First-principles data

ZnSnN$_{2}$ (R-3m), on the lattice of ZnGeN2
functional: DFT (r2SCAN)
calculated direct gap E$_{g}$,dir: 2.044 eV

FeCoPtNi (Pmm2), -1.6% uniaxial strain along [010]
functional: vdW-DF-C09
mean atomic volume: 12.0 Å3/atom

NiFe (C2/m), +3% uniaxial strain along [010], other dimensions held
functional: PW91
mean density of states in a window of roughly ±0.2 eV centred on E$_{F}$: 0.986 states/eV per atom
Fermi velocity averaged over the Fermi surface: 2.594 10⁵ m/s
spin polarization near E$_{F}$: -66.07 %
maximum site-projected spin moment: 2.604 μ_B
experimental value: unstrained Fe0.5Ni0.5 (alloy, Fm-3m): ordered moment = 2.54 μB (single crystal, for Fe, 300 K, disordered, neutron scattering)

simple cubic Bi (Pm-3m)
functional: DFT-PBEsol
mean density of states in a window of roughly ±0.2 eV centred on E$_{F}$: 0.551 states/eV per atom
Fermi velocity averaged over the Fermi surface: 17.00 10⁵ m/s
isotropic shear modulus μ (Hill approximation): 19.80 GPa
Young's modulus E in the Hill approximation: 52.85 GPa
C$_{11}$: 138.4 GPa
C$_{12}$: 10.61 GPa
experimental value: Bi (R-3m): shear modulus = 12 GPa, Young's modulus = 31.9 GPa (isotropic)

ScGaN$_{2}$ (C2/m)
functional: DFT (LDA)
calculated density: 5.847 g/cm^3
mean nearest-neighbour distance: 2.116 Å
lattice parameter a: 10.13 Å
cell length b: 3.062 Å
lattice parameter c: 5.288 Å
β (conventional cell): 98.82 °

LiCu (R-3m), on the lattice of LiAu
functional: DFT-PBE
mean density of states in a window of roughly ±0.2 eV centred on E$_{F}$: 0.359 states/eV per atom
Fermi velocity averaged over the Fermi surface: 8.935 10⁵ m/s

HfZrTiN$_{3}$ (P-6m2), +1% biaxial strain in the (0001) plane
functional: DFT-PBE
mean density of states in a window of roughly ±0.4 eV centred on E$_{F}$: 0.297 states/eV per atom
E(ε) − E(0): 3.949 meV per atom
mean biaxial stress (tension positive): 5.815 GPa

IrPt$_{3}$Ge$_{4}$ (Pm)
functional: DFT-PBEsol
ΔE$_{f}$: -0.50 eV/atom

ZrGe$_{2}$ (Cmcm), +3.6% uniaxial strain along [100]
functional: DFT-PBEsol
lattice parameter a: 3.929 Å
cell length b: 14.74 Å
lattice parameter c: 3.729 Å
calculated density: 7.274 g/cm^3
mean nearest-neighbour distance: 2.694 Å
distance from zirconium to the closest atom in its first coordination shell: 2.779 Å
experimental value: ZrGe2 (Cmcm): a = 3.789, b = 14.975, c = 3.761 Å (cell quoted from the structure determination in Acta Cryst. 10, on the paper's own axes)

CoHfO$_{3}$ (R-3)
functional: DFT-PBE
remark: doubtful: the gap is so narrow that the bands may be inverted
direction-averaged hole mass m$_{h}$ (harmonic mean): 5.721 mₑ

ilmenite-type MnGeO3 (R-3), at 5 GPa
functional: DFT (r2SCAN)
calculated direct gap E$_{g}$,dir: 2.166 eV

Ta2Nb3P5 (C2/m)
functional: DFT (r2SCAN)
mean density of states in a window of roughly ±0.2 eV centred on E$_{F}$: 0.614 states/eV per atom